First-principles data

C20Br14N4 in P-1, at 3 GPa
functional: HSE06+D3
CBM effective mass: 1.52 m_0

orthorhombic TaAu3 intermetallic in Pmmn, No. 59
functional: DFT (PBEsol)
ΔHf: -0.1 eV per atom

hcp Ar
functional: HSE06+BSE
binding energy E_bind of the lowest momentum-direct exciton: 2.472 eV
lowest bright exciton energy: 7.727 eV
refractive index at 589 nm including excitonic effects: 1.397
lab value: Ar (solid, Fm-3m): exciton binding energy 2.1 eV (single crystal, n=1 Frenkel exciton), refractive index 1.29 (at 488 nm, 60 K)

orthorhombic Sr4AuZn3 intermetallic in Pmm2, No. 25, ε_biax = -3% in the (001) plane
functional: DFT (PBEsol)
D(E) averaged from about 0.2 eV below to about 0.2 eV above EF: 0.731 states/eV per atom
mean in-plane normal stress in the tension-positive convention: -1.262 GPa

orthorhombic C3 S2 in Cmce, No. 64
functional: HSE06+D3
computed lowest direct bandgap: 2.911 eV

MgScPt4Ga2 in Amm2, on the lattice of MgScPt4Si2
functional: MGGAC
D(E) averaged from about 0.2 eV below to about 0.2 eV above EF: 0.299 states/eV per atom

Ba4Ta2O9 in P63/m, at 4 GPa
functional: DFT (PBEsol)
V/N: 17 Å³/atom
lab value: Ba4Ta2O9 (P63/m) at ambient pressure: volume 17.83 Å³/atom (diffraction)

CoNi4Al5 in P3m1, at 2 GPa
functional: DFT (r2SCAN)
D(E) averaged from about 0.2 eV below to about 0.2 eV above EF: 0.568 states/eV per atom
spin polarisation near the Fermi level: -26.33 %
largest single-site spin moment (m_max): 1.550 μB